Simulation summary

crystal & theory & atomic volume [Å³/atom] & expt. \\
\hline
tetragonal zirconia & PBE & 11.5 & volume = 11.16 Å³/atom (diffraction) \\